Benchmark for Na2Mn3Cl8 (R-3m)

Curie-Weiss temperature: calculated: r2SCAN+U 6.8 K | experiment: -4.6 K (from the magnetic susceptibility, on a powder)
Volume: calculated: r2SCAN+U 24.23 Å³/atom; DFT (r2SCAN) 23.98 Å³/atom; hybrid DFT (HSE06) 24.54 Å³/atom; r2SCAN+U+rVV10 23.63 Å³/atom; DFT-PBE 24.7 Å³/atom; r2SCAN+rVV10 23.4 Å³/atom | experiment: 24.19 Å³/atom (diffraction)
Lattice constant a: calculated: DFT-PBEsol 7.344 Å; DFT (r2SCAN) 7.416 Å | experiment: 7.456 Å (diffraction)